First-principles data

r2SCAN run on Na4P2S6 [C2/m] finished: volume = 22.7 Å³ per atom
r²SCAN+U run on potassium vanadium oxide (KV3O7) [C2/m] finished: volume = 13.0 Å³ per atom
r2SCAN run on CdGaSbTe [R3m] finished: volume = 31.9 Å³ per atom
r2SCAN run on Ca4K2O21Si8 [P-1] finished: volume = 13.7 Å³ per atom; vs expt.: volume 13.75 Å³/atom (298 K, diffraction)